Simulation summary

formula; space group; case; expt.; theory; result
α-gallium mononitride; -; +2.4% biaxial strain in the (11-20) plane; unstrained GaN (P63mc): volume 11.52 Å³/atom (diffraction); PET-MAD-S 1.6+D3(BJ) (machine-learned potential); volume 11.7 Å³ per atom
K2PbPBr; Cmmm; -; -; SCAN; volume 35.2 Å³ per atom
trigonal SnSiC2; P3m1; -; -; SCAN; density of states within about 0.4 eV of the Fermi level 0.150 states/eV per atom
trigonal InGa3Te4; P3m1; -; -; PET-MAD-S 1.6+D3(BJ) (machine-learned potential); "shear modulus (Hill average) 15.83 GPa; Young's modulus (Hill average) 38.85 GPa; elastic constant C11 69.51 GPa; elastic constant C12 19.70 GPa; elastic constant C13 9.28 GPa; elastic constant C33 26.13 GPa"